First-principles data

[DFT (PBEsol)] K6Au2Si5Ge3 in Pm: mean electron effective mass = 0.67 electron masses
[DFT (PBE)] monteponite (CdO), (001)-oriented surface, film thickness 11.9 Å: calculated band gap = 0.00 eV [observed: bulk CdO (Fm-3m): optical gap 2.3 eV]
[DFT (PBEsol)] Co4SiGe3 in Cm: bulk modulus = 179 GPa
[HSEsol] HfZr2TiO8 in I-42m: calculated band gap = 5.04 eV
[SevenNet-0 (machine-learned potential)] Rb2CdHgF6 in Fm-3m: bulk modulus = 51 GPa
[DFT (PBEsol)] Na3OCl in Pm-3m: lattice constant a = 4.482 Å [observed: a = 4.496 Å (diffraction)]
[WC] GeSi5 in P3m1, (11-20) surface, 5.9 Å film, hydrogen-capped: ionization potential = 4.77 eV
[TPSS] Zr2Ga in I4/mcm (remark: doubtful: it includes the strain energy of another functional's geometry): formation energy = -0.52 eV per atom [observed: formation enthalpy -160.2 kJ/mol, or -0.5535 eV/atom (powder, high-temperature direct synthesis calorimetry)]